HSE06 run on SiO2 (I-42d) finished: calculated minimum direct band gap = 7.72 eV; vs experimental value: SiO2 (P42/mnm): optical gap = 8.75 eV (single crystal, 290 K, optical absorption threshold)
derived from PBE and from Eliashberg theory (on PBEsol's linear response) run on LiScRuSn (F-43m) finished: μ₀H_c(0 K) = 14 mT
r²SCAN+rVV10, averaged at 300 K run on AgFe2GaTe4 (I-42m) finished: average hole effective mass = 0.88 mₑ
r²SCAN with spin-orbit coupling run on HgAuF5 (P-1) finished: bandgap computed using r2SCAN with SOC = 1.85 eV
PBE run on CaCuGeH (P-6m2) finished: E_form = -0.32 eV atom⁻¹
r²SCAN run on 2H-WS2 (P63/mmc) finished: electronic contribution to the dielectric constant = 10.65; vs experimental value: WS2 (3R, R3m): electronic permittivity = 6.8 (along c, from reflectance at 0.83 um, at liquid-nitrogen temperature)
r²SCAN run on wurtzite-stannite Cu2CdGeS4 (Pmn21) finished: average volume per atom = 19.8 A^3/atom; vs experimental value: volume = 19.85 Å³/atom (diffraction)
r²SCAN with independent particles and HSE06's gap, at long wavelengths run on Hg8Sb3O4F15 (P-1) finished: zero-frequency birefringence at the independent-particle level = 0.177, long-wavelength refractive index (IPA) = 1.84
r²SCAN run on TaW2MoB4 (Pmm2) finished: rms Fermi velocity = 6.78 10⁵ m/s
r²SCAN run on LaNi5H6 (P3m1) finished: E_form = -0.24 eV atom⁻¹
PBEsol run on HfSiS (I4/mmm) finished: theoretical density = 8.13 g/cm3, electronic DOS g(E_F) = 0.31 per eV per atom
r²SCAN run on CsCu4P2 (R-3m) finished: E_form = -0.24 eV atom⁻¹
r²SCAN run on SrBi2O6 (P-31m) finished: CBM effective mass = 0.44 mₑ
r²SCAN run on CaNiAl9 (P63/mmc) finished: ρ(300 K) = 16.3 μΩ cm
r²SCAN run on LiVO3 (R3c) finished: net magnetization = 0.00 μB/atom
r²SCAN run on CsZn4Sb3 (R-3m) finished: net magnetization = 0.00 μB/atom
HSE06 run on tetragonal NaAlH4 finished: average volume per atom = 11.4 A^3/atom; vs experimental value: volume = 11.92 Å³/atom (diffraction)
HSE06 run on Li4WO5 (P-1) finished: calculated minimum direct band gap = 5.19 eV, calculated band gap with SOC = 5.12 eV, theoretical density = 5.46 g/cm3, energy above the convex hull of competing phases = -29 meV/atom; vs experimental value: band gap = 4.12 eV (powder, UV-Vis diffuse reflectance), optical gap = 4.12 eV (powder, absorption onset in UV-Vis diffuse reflectance)
r²SCAN run on Pd2Al (Pnma) finished: theoretical density = 9.26 g/cm3, energy above the convex hull of competing phases = -28 meV/atom, cohesive energy (E_coh) = 4.76 eV atom⁻¹, electronic DOS g(E_F) = 0.37 per eV per atom; vs experimental value: density = 9.339 g/cm³ (X-ray)
r²SCAN+rVV10 run on Tl2FeGaSe4 (P-4m2) finished: theoretical density = 6.95 g/cm3, energy above the convex hull of competing phases = 46 meV/atom, cohesive energy (E_coh) = 3.46 eV atom⁻¹
r²SCAN run on Cu2ZrSeS2 (Pmma) finished: smallest principal value of the conduction-band effective mass tensor = 0.38 mₑ, electron effective mass in the heaviest direction = 0.56 mₑ, conduction-band density of states effective mass = 0.49 mₑ, energy separation to the next conduction band at the CBM = 0.27 eV, closest approach in energy of the next band to the lowest conduction band in the vicinity of the CBM = 0.14 eV, magnitude of the exchange splitting of the conduction band edge = 0.00 eV
r²SCAN run on BaHg3Te (P4/nmm) finished: E_form = -0.75 eV atom⁻¹
r²SCAN run on CdSbSe2I (C2/m) finished: electronic contribution to the dielectric constant = 9.11, lowest optical phonon frequency at Γ = 29 cm-1, ω_max(Γ) with LO–TO splitting = 225 cm-1, mean polar phonon frequency = 42 cm-1
r²SCAN+rVV10 run on Na3AuTe (P4/nmm) finished: E_form = -0.71 eV atom⁻¹
r²SCAN run on BaTc2P2 (I4/mmm) (remark: the magnetic order is undecided) finished: net magnetization = 0.12 μB/atom
r²SCAN run on CaLuBe2B2 (P-6m2) finished: theoretical density = 5.06 g/cm3, energy above the convex hull of competing phases = 360 meV/atom, cohesive energy (E_coh) = 4.46 eV atom⁻¹, electronic DOS g(E_F) = 0.44 per eV per atom
r²SCAN+rVV10 run on AcTeSe (P4bm) finished: average volume per atom = 30.9 A^3/atom
r²SCAN run on AcRu2Ga2B (P4/mmm) finished: E_form = -0.63 eV atom⁻¹
r²SCAN run on CaMgTl2 (Fm-3m) finished: solar absorption efficiency of a flat surface = 17 %, localised surface plasmon Q factor (−ε_1/ε_2) for 555 nm light = 3.04, reflectivity at 555 nm = 84 %, T_vis (daylight, 10 nm thick film) = 50 %, reflectance contrast between polarisations at 555 nm = 0 points, second-largest principal plasma energy ħω_p as a fraction of the largest = 1
r²SCAN run on Ca3Sc(BO3)3 (Ama2) finished: E_form = -3.11 eV atom⁻¹
anisotropic Eliashberg theory in PBEsol run on Pt7Al (Fm-3m) finished: T_c (aniso. Eliashberg) = 0.7 K
PBEsol run on RbNa(BF4)F (P3m1) finished: average volume per atom = 13.8 A^3/atom